Simulation summary

w-BN (space group P63mc), +1.5% uniaxial strain along [11-20] by MACE-MPA-0 (machine-learned potential) -> elastic strain energy 3.179 meV/atom, uniaxial tensile stress (negative in compression) 11.39 GPa
cubic Laves phase lanthanum dialuminide by r²SCAN -> D(E) averaged from about 0.2 eV below to about 0.2 eV above EF 0.582 states/eV per atom, m.p. 1627 K [experimental value: melting point 1697 K]
hexagonal VTa₂N₃ (space group P-6) by PET-OMat-S (machine-learned potential) -> B0 282 GPa
willemite-II silicon nitride (space group I-43d), [001] axis strained uniaxially by +1% by DFT-LDA -> calculated smallest valence-to-conduction band gap at the same k-point 4.054 eV [experimental value: unstrained Si3N4 (cubic spinel, Fd-3m): band gap 4.8 eV (powder, soft X-ray absorption and emission spectroscopy)]
rhombohedral AlGaMg₃O₆ (space group R3m), [0001] axis strained uniaxially by +0.5% by r²SCAN -> elastic strain energy 0.193 meV/atom, uniaxial tensile stress (negative in compression) 1.139 GPa
monoclinic Ni₃PtFe₄ (space group C2/m) by GGA-PBEsol -> length of lattice vector a 8.817 Å, b 5.053 Å, unit cell dimension c 4.397 Å, volumetric mass density 10.74 g/cm³, mean nearest-neighbor separation 2.487 Å, β angle of the conventional unit cell 110.2 degrees
rhombohedral Co₃RuSi₄ (space group R3), +2% equibiaxial strain in (0001) by MACE-MPA-0 (machine-learned potential) -> elastic strain energy 10.94 meV/atom, mean in-plane stress σ∥ (positive = tensile) 7.428 GPa
tetragonal Co₂RhTa (space group P4/mmm), +1.5% equibiaxial strain in (100) by AM05 -> calculated band gap Eg 0.00 eV
monoclinic ordered In₀.₆₂₅Al₀.₃₇₅P₀.₅As₀.₅ (space group Cm) by SevenNet-l3i5+D3(BJ) (machine-learned potential) -> B0 62 GPa
trigonal Mg₆S₅Se (space group P3m1) by PBE+D3(BJ) -> average volume per atom 22.8 Å3/atom
trigonal ordered Cd₀.₅Zn₀.₅S₀.₇₅Se₀.₂₅ (space group P3m1), [0001] axis strained uniaxially by +1% by MACE-MPA-0 (machine-learned potential) -> elastic strain energy 0.635 meV/atom, uniaxial tensile stress (negative in compression) 0.847 GPa
monoclinic Ni₂PtRuSi₄ (space group Pm), [100] axis strained uniaxially by +3% by GGA-PBE -> longest Pt bond length in the first coordination shell 2.942 Å, strain averaged over the two transverse directions -1.153 %
trigonal ordered ZnS₀.₇₅Se₀.₂₅ (space group P3m1) by r²SCAN -> average volume per atom 20.3 Å3/atom
monoclinic ordered CdSe₀.₃₇₅Te₀.₆₂₅ (space group Pm), Pm ordering, 33% unlike pairs by r²SCAN -> average volume per atom 32.8 Å3/atom
monoclinic ordered Pt₂Ge₀.₅Si₀.₅ (space group C2/m) by optB86b-vdW -> formation energy per atom -0.51 eV per atom
rhombohedral MoReNa₂O₆ (space group R-3) by MACE-MPA-0 (machine-learned potential) -> elastic stiffness constant C44 32.46 GPa
hexagonal ordered WSe₀.₅Te₁.₅ (space group P-6m2) by PBE0@PBE -> calculated smallest valence-to-conduction band gap at the same k-point 1.639 eV
Ti (space group Fm-3m) by GFN1-xTB (tight binding) -> GH 63.12 GPa, modulus of elasticity (Hill average) 166.7 GPa, elastic stiffness constant C11 226.4 GPa, elastic stiffness constant C12 119.3 GPa, elastic stiffness constant C44 70.44 GPa, Poisson's ratio νH in the Hill approximation 0.321 [experimental value: Ti (P63/mmc): shear modulus 43.8 GPa (293 K, isotropic aggregate); Ti (alpha, hcp, P63/mmc): Poisson's ratio 0.33 (commercially pure); Ti (α, hcp, P63/mmc): Young's modulus 116 GPa (annealed)]
HfZrN2Br2, sheet by GGA-PBEsol -> calculated smallest valence-to-conduction band gap at the same k-point 2.143 eV
MnTe (space group Cmc21) by GGA-PBEsol -> average volume per atom 29.0 Å3/atom [experimental value: MnTe (P63/mmc): volume 24.89 Å³/atom (diffraction)]
rhombohedral Li₂GeMoSe₆ (space group R-3) by DFT-LDA -> D(E) averaged from about 0.2 eV below to about 0.2 eV above EF 0.514 states/eV per atom
orthorhombic scandium tantalate (ScTaO₄) (space group Cmmm) by WC -> minimum optical phonon frequency ω_min at the Γ point (imaginary modes negative) 37.81 cm⁻¹
Co2NI (space group P3m1) by PET-OMat-S (machine-learned potential) -> elastic stiffness constant C44 23.82 GPa, Poisson's ratio νH in the Hill approximation 0.330, longitudinal sound speed in the polycrystalline material 3.744 km/s, polycrystalline transverse sound velocity 1.887 km/s, Debye temperature from elastic constants 254.1 K
Ga3AsP2O12 (space group C2), +0.8% biaxial strain in the (001) plane by r²SCAN -> length of lattice vector a 8.705 Å, b 4.932 Å, unit cell dimension c 11.17 Å, volumetric mass density 3.725 g/cm³, mean nearest-neighbor separation 1.624 Å, minimum first-shell coordination distance d_min of O 1.528 Å
InAlSb2 (space group P3m1) by GGA-PBE -> minimum optical phonon frequency ω_min at the Γ point (imaginary modes negative) 37.70 cm⁻¹
Sn2Zn3SeTe4 (space group Cm) by DFT-LDA (remark: doubtful: the gap is so narrow that the bands may be inverted) -> CBM effective mass 0.32 mₑ
hexagonal Mn₂Ba₂Sb₂O (space group P6₃/mmc) by GGA-PBE -> net magnetization 1.39 μB/atom
rhombohedral YScO₃ (space group R3c) by PW91 (remark: doubtful) -> CBM effective mass 2.18 mₑ
hexagonal titanium orthosilicate (TiSiO₄) (space group P6₃mc), -0.5% equibiaxial strain in (0001) by GGA-PBE -> elastic strain energy 0.470 meV/atom, mean in-plane stress σ∥ (positive = tensile) -0.706 GPa
orthorhombic NiHfSi₂ (space group Pmn2₁), +1.5% axial strain along [100] at fixed cross-section by GGA-PBE -> D(E) averaged from about 0.2 eV below to about 0.2 eV above EF 0.291 states/eV per atom, elastic strain energy 2.442 meV/atom, uniaxial tensile stress (negative in compression) 3.822 GPa
tetragonal TiTaCN (space group P4/mmm) by r²SCAN -> volumetric mass density 10.18 g/cm³, mean nearest-neighbor separation 2.179 Å, length of lattice vector a 3.082 Å, unit cell dimension c 4.376 Å, average Ti-site bond length (6 nearest neighbors) 2.182 Å
rhombohedral AlGa₂ScS₆ (space group R3) by WC (remark: doubtful: it includes the strain energy of another functional's geometry) -> formation energy per atom -1.06 eV per atom